{"compound": "orthorhombic Ga₃PSb₂", "space_group": "Imm2", "method": "PBE0-1/3+SOC", "theoretical electronic band gap [eV]": 1.91}
{"compound": "tetragonal Cu₂AlBSe₄", "space_group": "I4̄", "system": "-1.5% [001] uniaxial strain", "method": "HSEsol", "theoretical electronic band gap [eV]": 2.47}
{"compound": "tetragonal SrRhSi₆", "space_group": "P4/mmm", "system": "lattice parameters set to SrRhAl₆ values", "method": "HSE12s", "theoretical electronic band gap [eV]": 0.00}
{"compound": "GaAlN2", "space_group": "P4/mmm", "system": "at 3 GPa", "method": "LMBJ", "theoretical electronic band gap [eV]": 2.84}
{"compound": "orthorhombic GeS₂", "space_group": "Fdd2", "system": "[001]–[010] shear strain: +3%", "experiment": "unstrained GeS2 (phase not stated): band gap = 3.4 eV", "method": "rVV10", "theoretical electronic band gap [eV]": 2.33}
{"compound": "tetragonal Cs₂SeF₂Cl₄", "space_group": "I4/mmm", "system": "under uniaxial strain of +2.25% in the [110] direction, other dimensions fixed", "method": "DD-RSH-CAM", "theoretical electronic band gap [eV]": 4.98}
{"compound": "orthorhombic KNbS₃", "space_group": "Amm2", "method": "hybrid DFT (HSE06)", "theoretical electronic band gap [eV]": 0.48}
{"compound": "hcp Ag", "system": "(112̄0) in-plane biaxial strain of +2%, no out-of-plane cell relaxation", "experiment": "unstrained Ag (Fm-3m): band gap = 0 eV (a metal, no gap)", "method": "DFT-LDA", "theoretical electronic band gap [eV]": 0.00}
{"compound": "Hf₂BSe MAX phase", "method": "HSE12s+SOC", "theoretical electronic band gap [eV]": 0.00}
{"compound": "InGa5Bi6", "space_group": "P3m1", "system": "at 2 GPa", "method": "DFT (r2SCAN)", "theoretical electronic band gap [eV]": 0.00}
{"compound": "monoclinic K₂ThGeSeS₃", "space_group": "Pm", "method": "hybrid DFT (HSE06)", "theoretical electronic band gap [eV]": 2.30}
{"compound": "Rb3CrO3F3", "space_group": "R3", "method": "HISS", "theoretical electronic band gap [eV]": 4.95}
{"compound": "rhombohedral LaFeO₃", "system": "(0001) in-plane biaxial strain of +2.4%, no out-of-plane cell relaxation", "method": "PBEsol+DMFT", "theoretical electronic band gap [eV]": 2.98}
{"compound": "orthorhombic Ti₂NbMoAl₄", "space_group": "Pmmm", "method": "DFT (r2SCAN)", "theoretical electronic band gap [eV]": 0.00}
{"compound": "orthorhombic HfO₂", "space_group": "Pbcn", "experiment": "HfO2 (phase not stated): band gap = 6.0 eV", "method": "HLE16", "theoretical electronic band gap [eV]": 4.77}
{"compound": "CuGaGe2O6", "space_group": "R3", "method": "hybrid DFT (HSE06)", "remark": "doubtful", "theoretical electronic band gap [eV]": 1.16}